Simulation summary

the Ta-Pt-Cu compound TaPt₂Cu (I4/mmm, no. 139) was studied in r²SCAN, where its atomic volume equals 15 A^3/atom. Within mBEEF, rutile stannic oxide (P4₂/mnm, no. 136) (under uniaxial strain of +3.6% in the [001] direction) is found to have an atomic volume of 12 A^3/atom. In experiments on unstrained SnO2 (P42/mnm), the volume is 11.91 Å³/atom (diffraction).